Calculated properties

GGA-PBEsol run on CdI2-type palladium ditelluride, -3% uniaxial strain along [11-20] finished: average volume per atom = 23.7 A^3/atom [measured: unstrained PdTe2 (P-3m1): volume 23.90 Å³/atom (113 K, diffraction)]
GGA-PBEsol run on Zr2NbCN2 (No. 156) finished: ab-plane ρ × λ = 8.916 10⁻¹⁶ Ω m², ρλ along the c-axis = 10.79 10⁻¹⁶ Ω m², Poisson's ratio (Voigt–Reuss–Hill average) = 0.239, longitudinal acoustic velocity (polycrystalline average) = 8.247 km s⁻¹, isotropic aggregate VS = 4.832 km s⁻¹, Debye temperature from elastic wave velocities = 704.9 K